First-principles data

AgAlO2 (space group Pna21), +2.4% biaxial strain in the (010) plane by HSE06@PBE => calculated band-gap energy 2.4 eV [measured: unstrained AgAlO2 (Pna21): band gap = 2.83 eV]
zirconium nitride fluoride (space group P-43m, no. 215) by revPBE => calculated band-gap energy 2.5 eV
ordered ZnS0.5Se0.5 (space group P-4m2, no. 115) by PBEsol => calculated band-gap energy 1.3 eV
In2Ga4As5Sb (space group P3m1), -1% uniaxial strain along [11-20] by r2SCAN => calculated band-gap energy 0.0 eV
ordered Ge0.25Si0.75O2 (space group C2/m, no. 12) by HSE06 => calculated band-gap energy 6.1 eV
ordered Na0.5Li0.5C (space group C2/c, no. 15), biaxially strained by -0.75% in the (001) plane by PBE0@PBE => calculated band-gap energy 5.4 eV
ScGaP2 (space group P3m1), at 6 GPa by GW (G₀W₀@PBE) => calculated band-gap energy 2.0 eV
titanium dioxide (space group P3121, no. 152) by PBE => calculated band-gap energy 3.4 eV [measured: TiO2 (phase not stated): band gap = 3.1 eV (298 K)]
Hf3SiO8 (space group Immm, no. 71), -1.6% [010] uniaxial strain by HSE06@PBE => calculated band-gap energy 4.6 eV
SnHfCs4Cl12 (space group R-3m, no. 166), biaxially strained by -3% in the (10-10) plane by HSE06@PBE => calculated band-gap energy 4.2 eV
Lu6AuHg (space group Pm-3) by LAK => calculated band-gap energy 0.0 eV
WC-type niobium nitride (space group P-6m2, no. 187), biaxially strained by +1% in the (0001) plane by optB88-vdW => calculated band-gap energy 0.0 eV [measured: unstrained NbN (Fm-3m): band gap = 0 eV (a metal, no gap)]